Computed values

1. tetragonal BiOBr in P4/nmm: BLYP (remark: it relaxed far from the starting structure) ΔH_f -1.10 eV per atom [observed: formation enthalpy -297 kJ/mol]
2. Tl4Ta2S11 in P-1: B3LYP ΔH_f -0.71 eV per atom
3. FeGa3 in P42/mnm: vdW-DF-cx ΔH_f -0.25 eV per atom [observed: formation enthalpy -99.2 kJ/mol (powder, 298 K, direct synthesis calorimetry)]
4. baryte (BaSO4): DFT (r2SCAN) ΔH_f -2.45 eV per atom [observed: formation enthalpy -1473.2 kJ/mol, or -2.5448 eV/atom (298 K)]
5. Pb3Bi2S6 in Cmcm: r²SCAN+rVV10 ΔH_f -0.56 eV per atom
6. Tl2Hg3S4 in C2/c: RPBE (remark: it relaxed far from the starting structure) ΔH_f -0.17 eV per atom
7. α-GaF3: MS2 ΔH_f -2.56 eV per atom [observed: formation enthalpy -1163 kJ/mol, or -3.0134 eV/atom (298 K)]
8. zircon-type TbVO4: revPBE ΔH_f -2.91 eV per atom